Computed values

formula	space group	lab value	functional	mean atomic volume [A^3/atom]
MgAg2Ga8	C2/m	-	r2SCAN	19.5
LaIrIn2 intermetallic	Cmcm	-	r2SCAN	23.4
FeRh4Al3 intermetallic	P4/mmm	-	r2SCAN	13.2
cesium monoantimonide	P2_12_12_1	volume = 46.16 Å³/atom (diffraction)	r²SCAN+rVV10	46.3
Cs2AgCuBr4 (cesium silver copper bromide)	Fddd	-	r²SCAN+rVV10	33.9
(C8H14N2)Br2	P-1	volume = 10.23 Å³/atom (293 K, diffraction)	r²SCAN+rVV10	9.7
Y2Ni5C3 (yttrium nickel carbide)	P4/mbm	-	r2SCAN	12.7
Au2InGaO6 (gold indium gallium oxide)	C2/c	-	r2SCAN	11.9
SrSn6Bi2	C2/m	-	r²SCAN+rVV10	30.4
LiNiMnO4	Imma	-	r²SCAN+U	9.6
YIrSn3	I4mm	-	r2SCAN	24.6
La9In2Sn	P4/mmm	-	r2SCAN	32.6
RbTiVS4	Cm	-	r2SCAN	23.8
La12Co5Al intermetallic	C2/m	-	r2SCAN	27.8
PdC6N4H8Cl2	P-1	volume = 11.53 Å³/atom (100 K, diffraction)	r²SCAN+rVV10	10.9
K2AgBi	Cmcm	K2AgBi (C2221): volume = 35.01 Å³/atom (diffraction)	r²SCAN+rVV10	34.7
rhombohedral Y2Fe17	R-3m	-	r2SCAN	13.8
Ca2Pt3Ga4Si	P-4m2	-	r2SCAN	18.6
CsK(BF4)2	R-3m	-	r2SCAN	15.5
Pt7InSi2 (platinum indium silicide)	I4/mmm	-	r2SCAN	15.7
SrFeTeO6	P-31c	-	r²SCAN+U	13.8
Rb3PuNb2O8 (rubidium plutonium niobium oxide)	P-3m1	-	r2SCAN	19.2
LaInS2 (lanthanum indium sulfide)	R3m	-	r²SCAN+rVV10	28.7
Ba4AmRu3O12 (barium americium ruthenium oxide)	C2/m	-	r2SCAN	14.7